Computed values

Pb3SSe2 (C2/m); r²SCAN; average volume per atom: 29 Å3/atom
cristobalite-type GeO$_2$ (P4$_1$2$_1$2, tetragonal), +0.75% uniaxial strain along [100]; PBEsol; average volume per atom: 15 Å3/atom; vs measured: unstrained GeO2 (P42/mnm): volume = 9.20 Å³/atom (diffraction)
cubic ordered Ta$_{0.5}$Nb$_{0.5}$V$_2$ (F-43m, cubic); PBEsol; average volume per atom: 15 Å3/atom
CsLiMgS2 (C2/m); r2SCAN+rVV10; average volume per atom: 25 Å3/atom
cubic perovskite CaSnO3 (Pm-3m); LDA; average volume per atom: 13 Å3/atom; vs measured: volume = 10.97 Å³/atom (diffraction)
α-PbO2-type SnO$_2$ (Pbcn, orthorhombic), +1.6% biaxial strain in the (001) plane; rigid-ion Morse (force field); average volume per atom: 12 Å3/atom; vs measured: unstrained SnO2 (P42/mnm): volume = 11.92 Å³/atom (diffraction)
tetragonal AlP (P4$_2$/mnm, tetragonal); r²SCAN; average volume per atom: 21 Å3/atom
B1 ZnS; PBEsol; average volume per atom: 16 Å3/atom; vs measured: ZnS (16-layer polytype, P63mc): volume = 19.78 Å³/atom (diffraction)
tetragonal GeSi$_2$ (I-4m2, tetragonal), -1.2% uniaxial strain along [001]; PBEsol; average volume per atom: 21 Å3/atom
orthorhombic La$_2$RhPd (Amm2, orthorhombic); PBEsol; average volume per atom: 23 Å3/atom
tetragonal Sr$_4$NiAu (P4/mmm, tetragonal); r²SCAN; average volume per atom: 35 Å3/atom
Ga4PAs2Sb (R3m); PET-OMAD-S (machine-learned potential); average volume per atom: 23 Å3/atom
InSeI (C2/m); PET-OMat-S+D3(BJ) (machine-learned potential); average volume per atom: 34 Å3/atom; vs measured: InSeI (I41/a): volume = 36.45 Å³/atom (diffraction)
tetragonal YZr$_2$N$_3$ (I4/mmm, tetragonal), +1% biaxial strain in the (001) plane; SevenNet-0 (machine-learned potential); average volume per atom: 13 Å3/atom
rhombohedral Zr$_2$Ir$_3$Cd$_2$ (R-3m, rhombohedral), -1.2% uniaxial strain along [1-100]; r²SCAN; average volume per atom: 19 Å3/atom
YHfP2 (C2/m); r2SCAN+SOC; average volume per atom: 20 Å3/atom